tetragonal Pd$_{2}$CuH$_{2}$ [I4/mmm, tetragonal], (103)-oriented surface; RPBE; E$_{ads}$ of CO (RPBE): -0.97 eV
monoclinic Ti$_{6}$C$_{5}$ [C2/m, monoclinic]; r2SCAN+rVV10; ΔH$_{f}$: -1.0 eV atom⁻¹
LaIr2As2 [P4/nmm], (103) surface; r2SCAN+rVV10; WF: 4.0 eV
Ba8Sr7Bi8In8RhO48 [P1]; B3LYP; magnetization M: 0.0 μ_B/atom
rhombohedral Nb$_{7}$Zn$_{6}$ [R$\bar{3}$m, rhombohedral]; r2SCAN meta-GGA; mean formation energy of a set of vacancies: 1.63 eV
ScPd8 [I4/mmm]; r2SCAN+rVV10; ΔH$_{f}$: -0.4 eV atom⁻¹
DyPtBi [F-43m], interstitial N; r2SCAN meta-GGA (remark: 4f moments left out); interstitial nitrogen binding energy: -1.89 eV; change in cell volume induced by one extra nitrogen atom: 14.4 Å^3; N-induced change in net cell magnetic moment (one atom added): 0.00 μB
β-MnNi; r2SCAN meta-GGA; mass density: 7.57 g/cm³; formation energy with respect to competing phases: -65 meV per atom; cohesive energy per atom: 4.23 eV atom⁻¹; Fermi-level density of states: 0.51 per eV per atom
keithconnite (Pd$_{20}$Te$_{7}$), (01$\bar{1}$2)-oriented surface; r2SCAN meta-GGA; WF: 4.7 eV
RhSn2 [I4/mcm]; r2SCAN meta-GGA; volume: 20 Å³ per atom [measured: volume = 19.25 Å³/atom (diffraction)]
α-La$_{2}$W$_{2}$O$_{9}$; HSE06 hybrid DFT; computed lowest direct bandgap: 4.63 eV; mass density: 7.44 g/cm³; formation energy with respect to competing phases: -5 meV per atom
hexagonal Zr$_{4}$AlC$_{3}$ [P6$_{3}$/mmc, hexagonal]; GGA-PBEsol; ΔH$_{f}$: -0.8 eV atom⁻¹